Simulation summary

Task: estimate the DFT (r2SCAN) result for Li2NiGe2 (space group I41/amd, tetragonal).
Answer: maximum phonon frequency ω_max at the Gamma point (no NAC) 480 cm⁻¹, lowest optical phonon frequency 99 cm⁻¹ and root mean square phonon frequency ω_rms 270 cm⁻¹

Task: estimate the DFT (r2SCAN) result for CsMgBr3 (space group P63/mmc, hexagonal).
Answer: maximum phonon frequency ω_max at the Gamma point (no NAC) 328 cm⁻¹, Raman shift of the most intense peak 157 cm⁻¹, scattering efficiency S of the strongest band at Raman shifts above 50 cm⁻¹ 90.6 10⁻⁹ per cm and steradian, total Raman dS/dΩ (non-LO modes with ω > 50 cm⁻¹) 140.2 10⁻⁹ per cm and steradian and fraction of the total integrated Raman intensity in the strongest peak 65 %

Task: estimate the r2SCAN+rVV10 result for KHf3Bi5 (space group P6/mmm, hexagonal).
Answer: maximum phonon frequency ω_max at the Gamma point (no NAC) 186 cm⁻¹, lowest optical phonon frequency 38 cm⁻¹ and K vibrational wavenumber (in phase with its own images) 53 cm⁻¹

Task: estimate the DFT (r2SCAN) result for CsF5 (space group Imm2).
Answer: maximum phonon frequency ω_max at the Gamma point (no NAC) 666 cm⁻¹, Raman shift of the strongest line from 120 to 400 cm⁻¹ 274 cm⁻¹, dS/dΩ of the strongest Raman line within 120–400 cm⁻¹ 42.2 10⁻⁹ per cm and steradian, total Raman scattering efficiency in the 120–400 cm⁻¹ range (excluding LO modes) 136.2 10⁻⁹ per cm and steradian and area of the dominant Raman band in the 120–400 cm⁻¹ window normalised to the whole-spectrum area 2 %

Task: estimate the DFT (r2SCAN) result for KIn(SeO3)2 (space group P-3, trigonal).
Answer: maximum phonon frequency ω_max at the Gamma point (no NAC) 877 cm⁻¹, Raman shift of the strongest line from 120 to 400 cm⁻¹ 254 cm⁻¹, dS/dΩ of the strongest Raman line within 120–400 cm⁻¹ 160.6 10⁻⁹ per cm and steradian, total Raman scattering efficiency in the 120–400 cm⁻¹ range (excluding LO modes) 245.5 10⁻⁹ per cm and steradian and area of the dominant Raman band in the 120–400 cm⁻¹ window normalised to the whole-spectrum area 30 %

Q: What does DFT (r2SCAN) give for tetragonal PbSnF4?
A: The maximum phonon frequency ω_max at the Gamma point (no NAC) is 437 cm⁻¹.

Q: What does r2SCAN+D4 give for SbOBr (space group Pmn21, orthorhombic)?
A: The maximum phonon frequency ω_max at the Gamma point (no NAC) is 573 cm⁻¹.

Task: estimate the r2SCAN+rVV10 result for MoO2Cl2 (space group Fmm2, orthorhombic).
Answer: maximum phonon frequency ω_max at the Gamma point (no NAC) 859 cm⁻¹, Raman shift of the strongest line from 120 to 400 cm⁻¹ 373 cm⁻¹, dS/dΩ of the strongest Raman line within 120–400 cm⁻¹ 795.8 10⁻⁹ per cm and steradian, total Raman scattering efficiency in the 120–400 cm⁻¹ range (excluding LO modes) 2895.0 10⁻⁹ per cm and steradian and area of the dominant Raman band in the 120–400 cm⁻¹ window normalised to the whole-spectrum area 16 %

Q: What does DFT (r2SCAN) give for Ca4Ga2As2S3 (space group R-3m, rhombohedral)?
A: The maximum phonon frequency ω_max at the Gamma point (no NAC) is 332 cm⁻¹, the frequency ω of the phonon with the highest infrared intensity is 230 cm⁻¹, the strength of the most intense infrared absorption line normalised to the summed strength of all lines is 42 %, the band strength A of the most intense infrared absorption is 2002 km/mol per formula unit and the volume-normalized sum of all IR mode intensities is 18.76 km/mol per Å³.

Q: What does r2SCAN+rVV10 give for KGeBr2F (space group P21/m, monoclinic)?
A: The maximum phonon frequency ω_max at the Gamma point (no NAC) is 543 cm⁻¹, the Raman shift of the strongest line from 120 to 400 cm⁻¹ is 183 cm⁻¹, the dS/dΩ of the strongest Raman line within 120–400 cm⁻¹ is 306.0 10⁻⁹ per cm and steradian, the total Raman scattering efficiency in the 120–400 cm⁻¹ range (excluding LO modes) is 387.7 10⁻⁹ per cm and steradian and the area of the dominant Raman band in the 120–400 cm⁻¹ window normalised to the whole-spectrum area is 33 %.

Q: What does DFT (r2SCAN) give for SrOs2P2 (space group I4/mmm, tetragonal)?
A: The maximum phonon frequency ω_max at the Gamma point (no NAC) is 407 cm⁻¹, the lowest optical phonon frequency is 85 cm⁻¹ and the root mean square phonon frequency ω_rms is 243 cm⁻¹.

Task: estimate the DFT (r2SCAN) result for LaLu5Rh4 (space group P4/mmm, tetragonal).
Answer: maximum phonon frequency ω_max at the Gamma point (no NAC) 157 cm⁻¹, lowest optical phonon frequency 31 cm⁻¹ and La vibrational wavenumber (in phase with its own images) 65 cm⁻¹

Task: estimate the DFT (r2SCAN) result for O3-NaScO2 (space group R-3m, rhombohedral).
Answer: maximum phonon frequency ω_max at the Gamma point (no NAC) 542 cm⁻¹, Raman shift of the strongest line from 120 to 400 cm⁻¹ 388 cm⁻¹, dS/dΩ of the strongest Raman line within 120–400 cm⁻¹ 135.8 10⁻⁹ per cm and steradian, total Raman scattering efficiency in the 120–400 cm⁻¹ range (excluding LO modes) 135.8 10⁻⁹ per cm and steradian and area of the dominant Raman band in the 120–400 cm⁻¹ window normalised to the whole-spectrum area 81 %

Task: estimate the DFT (r2SCAN) result for SrIn2P2 (space group P63/mmc, hexagonal).
Answer: maximum phonon frequency ω_max at the Gamma point (no NAC) 285 cm⁻¹, lowest optical phonon frequency 37 cm⁻¹ and Sr vibrational wavenumber (in phase with its own images) 116 cm⁻¹

Task: estimate the DFT (r2SCAN) result for LaCd2Si2 (space group I4/mmm, tetragonal).
Answer: maximum phonon frequency ω_max at the Gamma point (no NAC) 244 cm⁻¹ and lowest optical phonon frequency -32 cm⁻¹

Q: What does DFT (r2SCAN) give for NaBC4O8 (space group I-42m, tetragonal)?
A: The maximum phonon frequency ω_max at the Gamma point (no NAC) is 1814 cm⁻¹, the Raman shift of the strongest line from 120 to 400 cm⁻¹ is 155 cm⁻¹, the dS/dΩ of the strongest Raman line within 120–400 cm⁻¹ is 35.6 10⁻⁹ per cm and steradian, the total Raman scattering efficiency in the 120–400 cm⁻¹ range (excluding LO modes) is 69.9 10⁻⁹ per cm and steradian and the area of the dominant Raman band in the 120–400 cm⁻¹ window normalised to the whole-spectrum area is 10 %.

Task: estimate the r2SCAN+rVV10 result for CsLiMoO4 (space group I-4, tetragonal).
Answer: maximum phonon frequency ω_max at the Gamma point (no NAC) 945 cm⁻¹, Raman shift of the strongest line from 120 to 400 cm⁻¹ 310 cm⁻¹, dS/dΩ of the strongest Raman line within 120–400 cm⁻¹ 75.6 10⁻⁹ per cm and steradian, total Raman scattering efficiency in the 120–400 cm⁻¹ range (excluding LO modes) 155.2 10⁻⁹ per cm and steradian and area of the dominant Raman band in the 120–400 cm⁻¹ window normalised to the whole-spectrum area 26 %
Experiment gives CsLiMoO4 (F-43m) a highest zone-centre phonon of 925 cm⁻¹ (single crystal, stimulated Raman scattering).

Q: What does r2SCAN+rVV10 give for KAu4In4 (space group I4/m, tetragonal)?
A: The maximum phonon frequency ω_max at the Gamma point (no NAC) is 186 cm⁻¹ and the lowest optical phonon frequency is -26 cm⁻¹.

Task: estimate the r2SCAN+rVV10 result for BaAuTl3 (space group I4mm, tetragonal).
Answer: maximum phonon frequency ω_max at the Gamma point (no NAC) 121 cm⁻¹, lowest optical phonon frequency 24 cm⁻¹ and Ba vibrational wavenumber (in phase with its own images) 63 cm⁻¹

Q: What does DFT (r2SCAN) give for beta-LuAlB4?
A: The maximum phonon frequency ω_max at the Gamma point (no NAC) is 965 cm⁻¹, the lowest optical phonon frequency is 115 cm⁻¹ and the root mean square phonon frequency ω_rms is 546 cm⁻¹.

Task: estimate the DFT (r2SCAN) result for CaThNb2O8 (space group C2).
Answer: maximum phonon frequency ω_max at the Gamma point (no NAC) 806 cm⁻¹, Raman shift of the strongest line from 700 to 1400 cm⁻¹ 806 cm⁻¹, dS/dΩ of the strongest Raman line within 700–1400 cm⁻¹ 263.1 10⁻⁹ per cm and steradian, total Raman scattering efficiency in the 700–1400 cm⁻¹ range (excluding LO modes) 287.1 10⁻⁹ per cm and steradian and area of the dominant Raman band in the 700–1400 cm⁻¹ window normalised to the whole-spectrum area 22 %

Q: What does DFT (r2SCAN) give for LaNi5Sb3 (space group P4/mmm)?
A: The maximum phonon frequency ω_max at the Gamma point (no NAC) is 247 cm⁻¹ and the lowest optical phonon frequency is -60 cm⁻¹.

Q: What does r2SCAN+rVV10 give for BaPb3Cl8 (space group Pm, monoclinic)?
A: The maximum phonon frequency ω_max at the Gamma point (no NAC) is 224 cm⁻¹, the Raman shift of the strongest line from 120 to 400 cm⁻¹ is 170 cm⁻¹, the dS/dΩ of the strongest Raman line within 120–400 cm⁻¹ is 128.6 10⁻⁹ per cm and steradian, the total Raman scattering efficiency in the 120–400 cm⁻¹ range (excluding LO modes) is 723.0 10⁻⁹ per cm and steradian and the area of the dominant Raman band in the 120–400 cm⁻¹ window normalised to the whole-spectrum area is 13 %.

Q: What does DFT (r2SCAN) give for HgF2 (space group Fm-3m, cubic)?
A: The maximum phonon frequency ω_max at the Gamma point (no NAC) is 242 cm⁻¹, the frequency ω of the phonon with the highest infrared intensity is 190 cm⁻¹, the strength of the most intense infrared absorption line normalised to the summed strength of all lines is 100 %, the band strength A of the most intense infrared absorption is 675 km/mol per formula unit and the volume-normalized sum of all IR mode intensities is 15.78 km/mol per Å³.